PBEsol+D4 run on wurtzite GaP (space group P6_3mc), under 0.5 GPa (remark: without LO-TO splitting) finished: highest-frequency Γ mode without LO–TO splitting = 379 cm⁻¹ [expt.: GaP (zinc blende, F-43m) at ambient pressure: highest zone-centre phonon = 367 cm⁻¹ (Raman spectroscopy)]
r2SCAN meta-GGA run on monoclinic In2BiSbSe4 (space group P2/m), (001) in-plane biaxial strain of +1.6%, no out-of-plane cell relaxation (remark: without LO-TO splitting) finished: highest-frequency Γ mode without LO–TO splitting = 132 cm⁻¹
HSE06 hybrid DFT run on tetragonal VGeO4 (space group I-4), -1% uniaxial strain parallel to [001] (remark: without LO-TO splitting) finished: highest-frequency Γ mode without LO–TO splitting = 967 cm⁻¹
r2SCAN meta-GGA run on tetragonal Mg2LaZn2 (space group I4/mmm) (remark: without LO-TO splitting) finished: highest-frequency Γ mode without LO–TO splitting = 263 cm⁻¹
DFT (PBEsol) run on Rb5CuSbAs (space group R3m), on the lattice of Cs5CuSbAs (remark: without LO-TO splitting) finished: highest-frequency Γ mode without LO–TO splitting = 251 cm⁻¹
r2SCAN meta-GGA run on Pt3CuAl2 (space group P3m1), +1.2% biaxial strain in the (0001) plane (remark: without LO-TO splitting) finished: highest-frequency Γ mode without LO–TO splitting = 402 cm⁻¹
MACE-MPA-0 (machine-learned potential) run on rhombohedral HfTiBS (space group R3m) (remark: without LO-TO splitting) finished: highest-frequency Γ mode without LO–TO splitting = 445 cm⁻¹
HISS run on tetragonal Zr2WIn (space group P4/mmm) (remark: without LO-TO splitting) finished: highest-frequency Γ mode without LO–TO splitting = 236 cm⁻¹
DFT (PBEsol) run on rhombohedral RbKH2 (space group R3m) (remark: without LO-TO splitting) finished: highest-frequency Γ mode without LO–TO splitting = 761 cm⁻¹
PET-OMAD-S (machine-learned potential) run on cubic W3Cr (space group Pm-3n) (remark: without LO-TO splitting) finished: highest-frequency Γ mode without LO–TO splitting = 266 cm⁻¹
r2SCAN meta-GGA run on cubic CrMn2Ni (space group Fm-3m) (remark: doubtful; without LO-TO splitting) finished: highest-frequency Γ mode without LO–TO splitting = 274 cm⁻¹
PET-OMAD-S (machine-learned potential) run on rhombohedral TaWMoC3 (space group R3) (remark: without LO-TO splitting) finished: highest-frequency Γ mode without LO–TO splitting = 615 cm⁻¹
r2SCAN meta-GGA run on monoclinic Cs2Pb2BrCl5 (space group Cm) (remark: without LO-TO splitting) finished: highest-frequency Γ mode without LO–TO splitting = 224 cm⁻¹
HSE06 hybrid DFT run on tetragonal MoB (space group I4_1/amd), biaxial ε∥ = +0.8%, (100) plane (remark: without LO-TO splitting) finished: highest-frequency Γ mode without LO–TO splitting = 690 cm⁻¹
DFT (PBEsol) run on monoclinic K2PbSTe (space group P2_1/m), [100]–[010] shear strain: +2.4% (remark: without LO-TO splitting) finished: highest-frequency Γ mode without LO–TO splitting = 285 cm⁻¹
DFT-LDA run on stannite Cu2HgGeS4 (space group I-42m) (remark: without LO-TO splitting) finished: highest-frequency Γ mode without LO–TO splitting = 375 cm⁻¹